Calculated properties

Q: What does optB88-vdW give for Si (space group C2/m) (+3.6% uniaxial strain along [100])?
A: The m_e* is 0.27 m0.
Experiment gives unstrained Si (phase not stated) an electron mass of 0.19 m_e (lowest value of the anisotropic mass).

Q: What does LDA give for nitratine (NNaO3) (space group R-3c, #167) (at 4 GPa) (remark: doubtful)?
A: The directional harmonic mean hole mass ⟨1/m_h*⟩⁻¹ is 6.172 m0.

Q: What does PBEsol give for a sheet of SnGeSSe (+2% uniaxial strain along a shortest lattice vector)?
A: The directional harmonic mean hole mass ⟨1/m_h*⟩⁻¹ is 0.182 m0, the strain energy is 1.728 meV/atom and the in-plane uniaxial stress (+ tensile, − compressive) is 1.361 N/m.

Q: What does rSCAN give for Ni3ISn2N (space group R3m)?
A: The N(E) within ~0.2 eV of E_F is 0.438 states/eV per atom.

Task: estimate the PET-OMAD-S (machine-learned potential) result for an isolated sheet of MoReS4 (molybdenum rhenium sulfide).
Answer: formation energy per atom -0.69 eV atom⁻¹

Task: estimate the EAM (force field) result for Fe4Co3Pd (space group Im-3m) (+3% uniaxial strain along [111]).
Answer: volume per atom 12.0 Å³ per atom

Task: estimate the r²SCAN result for GeSc2Se2Te2 (space group I-4m2, #119) (-0.8% biaxial strain in the (001) plane) (remark: doubtful: the k-points may have missed a band edge, or a crossing of bands).
Answer: calculated band gap 0.21 eV

Q: What does PBE give for Cu2InGaSe4 (space group I-4) (+3% biaxial strain in the (100) plane, other dimensions held)?
A: The strain energy is 15.27 meV/atom and the average in-plane stress (tensile positive) is 3.047 GPa.

Task: estimate the PET-OMAD-S (machine-learned potential) result for the Ca-La-Sn compound CaLaSn6 (space group P4/mmm, #123).
Answer: volume per atom 26.2 Å³ per atom

Q: What does vdW-DF-cx give for Se3Sr2Te3Zr2 (space group Amm2, #38)?
A: The calculated band gap is 0.00 eV.

Task: estimate the PBEsol result for PbFe2TiO6 (lead iron titanium oxide) (space group R3, #146).
Answer: lattice parameter along the a axis 5.269 Å, lattice parameter c 14.05 Å, mass density 6.826 g cm⁻³, mean NN distance 1.989 Å, smallest first-neighbour distance of iron 1.922 Å and distance from Fe to its farthest first-shell neighbor 2.125 Å

Task: estimate the LDA result for SnSi2Ge3 (space group Imm2) (-1% uniaxial strain along [010]).
Answer: lattice parameter along the a axis 4.016 Å, b 11.91 Å, lattice parameter c 5.706 Å, mass density 4.779 g cm⁻³, mean NN distance 2.406 Å and smallest first-neighbour distance of silicon 2.369 Å

Q: What does PBEsol give for tetragonal BaO3Ti (+0.75% biaxial strain in the (100) plane)?
A: The lattice parameter c is 4.067 Å, the mass density is 6.059 g cm⁻³, the mean NN distance is 2.087 Å, the smallest first-neighbour distance of oxygen is 1.841 Å, the distance from O to its farthest first-shell neighbor is 1.999 Å and the strain along the (100) plane normal is -0.491 %.
Experiment gives unstrained BaO3Ti (P4mm) a = 3.992, c = 4.027 Å (powder, 295 K, XRD peak positions) and a density of 5.9 g/cm³.

Task: estimate the MACE-MPA-0 (machine-learned potential) result for Hf3Ni2Si3 (space group Cmcm) (+2% biaxial strain in the (001) plane).
Answer: volume per atom 15.7 Å³ per atom
When unstrained Hf3Ni2Si3 (Cmcm) is measured, the volume is 15.35 Å³/atom (diffraction).

Task: estimate the GW (G0W0@PBE) result for CsSrBr3 (cesium strontium bromide) (space group P1, #1) (at 1 GPa).
Answer: calculated min. direct gap 6.550 eV

Q: What does MACE-MPA-0+D3(BJ) (machine-learned potential) give for InAlSe3 (indium aluminum selenide) (space group R32, #155)?
A: The volume per atom is 22.8 Å³ per atom.